Simulation summary

compound  space group  case  theory  remark  result  measured
yttrium orthoaluminate  R-3c  -1.5% isotropic strain within the (0001) plane  GGA-PBE  -  lattice constant a 5.226 angstrom; unit cell dimension c 12.85 angstrom; density ρ 5.374 g/cm³; mean distance to the closest neighbouring atom 1.957 angstrom; shortest Y–neighbor distance in the first coordination shell 2.228 angstrom; first-shell Y bond distance (max.) 2.228 angstrom  YAlO3 (orthorhombic, Pnma): density = 5.35 g/cm³ (single crystal, undoped)
Pb3VO5  I4/mcm  -  GGA-PBEsol  -  ΔEf -1.52 eV/atom  -
W3Ru3AlSi2  P-62m  under an applied pressure of 4 GPa  GGA-PBE  -  DOS(EF) 0.739 states/eV per atom  -
Ga2AsBi  P-4m2  -2.25% biaxial strain in the (110) plane, other dimensions held  HSE  -  computed bandgap 0.18 eV  -
SrSc2PbO6  P4/mmm  under an applied pressure of 2 GPa  r²SCAN  -  lattice constant a 4.093 angstrom; unit cell dimension c 8.204 angstrom; density ρ 5.809 g/cm³; mean distance to the closest neighbouring atom 2.213 angstrom; mean Sc-site bond distance (CN = 6) 2.049 angstrom  -
ordered Hf0.25Ti0.75  P4/mmm  +6.75% [110]/[001] shear strain  GGA-PBE  -  computed bandgap 0.00 eV  -
lutetium trifluoride  P-3m1  +1.5% [1-100]/[11-20] shear strain  PBE0@PBE  -  computed Eg (direct) 11.03 eV  -
LuCuBiI  P3m1  -  GGA-PBEsol  -  density ρ 8.183 g/cm³; mean distance to the closest neighbouring atom 2.682 angstrom; lattice constant a 4.391 angstrom; unit cell dimension c 6.982 angstrom; average first-shell bond length around the Bi site 2.557 angstrom  -
BVO  Cmmm  -  SevenNet-l3i5 (machine-learned potential)  -  bulk modulus 149 GPa  BiVO4 (C2/c): bulk modulus = 150 GPa
Ti2WPtSi4  Pm  -  r²SCAN  doubtful: it includes the strain energy of another functional's geometry  ΔEf -0.42 eV/atom  -
Re3Fe3Pd2  Amm2  -  MACE-MPA-0 (machine-learned potential)  without LO-TO splitting  highest phonon wavenumber at q = 0 (without LO–TO splitting) 197 cm⁻¹  -
iridium dioxide  Pa-3  -1% isotropic strain within the (111) plane  GGA-PBEsol  without LO-TO splitting  highest phonon wavenumber at q = 0 (without LO–TO splitting) 719 cm⁻¹  unstrained IrO2 (rutile, P42/mnm): highest zone-centre phonon = 752 cm⁻¹ (Raman scattering)
trinickel silicide  Pm-3m  -  vdW-DF-C09  -  νH 0.293; vL (polycrystal) 6.816 km/s; polycrystalline shear wave velocity 3.688 km/s; Debye temperature ΘD from the average sound velocity 560.7 K  -
InAl5N6  Cm  +2.4% isotropic strain within the (100) plane  vdW-DF-cx  -  computed Eg (direct) 2.736 eV  -
Ti3Co2Ni2Si5  Pmm2  +1% biaxial strain in the (001) plane  MACE-MPA-0 (machine-learned potential)  -  volume per atom 14.3 A^3/atom  -
BaCaF2Cl2  R-3m  -  GGA-PBE  -  lattice constant a 4.186 angstrom; unit cell dimension c 29.54 angstrom; density ρ 3.182 g/cm³; mean distance to the closest neighbouring atom 2.753 angstrom  -
NaNbN2  R-3m  uniaxial strain ∥ [1-100]: -1%  MACE-MPA-0 (machine-learned potential)  -  volume per atom 12.3 A^3/atom  -
SnSi3O8  C2  -  rigid-ion Morse (force field)  -  lowest optical phonon frequency at Γ (imaginary shown as negative) 87.36 cm⁻¹  -
YLuTa2O8  C2  -2.4% isotropic strain within the (001) plane  r²SCAN  -  first-shell Y bond distance (max.) 2.405 angstrom; strain along the (001) plane normal 2.156 %  -
ordered Hg0.5Cd0.5Cl2  -  2D form  GGA-PBEsol  -  computed bandgap 2.75 eV  -
Mg2GeSiO6  R3  -2.4% isotropic strain within the (0001) plane  MACE-MPA-0+D3(BJ) (machine-learned potential)  -  volume per atom 9.0 A^3/atom  -
Co4B3  C2/c  uniaxial strain ∥ [001]: +0.5%  GGA-PBE  -  magnetic moment per atom 0.18 μB/atom  -
AuGaSSe  R3m  -  GGA-PBE  -  DOS near EF (about ±0.2 eV) 0.416 states/eV per atom; mean Fermi speed 6.094 10⁵ m/s  -
alpha-WSnO4  -  -  r²SCAN  -  effective mass of electrons 2.65 mₑ  -
SnGeSi2O8  Pm  -  MACE-MPA-0 (machine-learned potential)  -  bulk modulus 228 GPa  -
CuGaCl2Br2  Cm  -  PBE+D3(BJ)  -  ΔEf -0.79 eV/atom  -
Cu2NiSn  F-43m  -  GGA-PBEsol  -  volume per atom 13.3 A^3/atom  Cu2NiSn (Fm-3m): volume = 13.26 Å³/atom (diffraction)
Zr6Os6FeGa16  Fm-3m  -  GGA-PBE  -  volume per atom 16.5 A^3/atom  -
Fe4Co3Ni  Pmm2  -2% isotropic strain within the (010) plane  EAM (force field)  -  ΔE vs. the undeformed cell 9.682 meV atom⁻¹; half-trace of the in-plane stress tensor (compression negative) -7.342 GPa  -
SnGeSi6  Cm  -  PET-OMat-S (machine-learned potential)  -  volume per atom 22.5 A^3/atom  -
Al4GeO8  C2/m  -  SevenNet-l3i5+D3(BJ) (machine-learned potential)  without LO-TO splitting  highest phonon wavenumber at q = 0 (without LO–TO splitting) 874 cm⁻¹  -
bcc scandium  -  -  r²SCAN  -  volume per atom 25.1 A^3/atom  Sc (P63/mmc): volume = 24.81 Å³/atom (diffraction)